iridarsenite (IrAs$_{2}$) | PBEsol | cell volume per atom 17.5 Å³ per atom [expt.: volume = 17.34 Å³/atom (diffraction)]
ordered Al$_{0.5}$In$_{0.5}$N in No. 123 | PBE | theoretical band gap E$_{g}$ 1.08 eV [expt.: Al0.5In0.5N (alloy, wurtzite, P63mc): optical gap = 2.56 eV (film, sputtered on sapphire, degenerate n-type 10^20-10^21 cm-3, Burstein-Moss shifted)]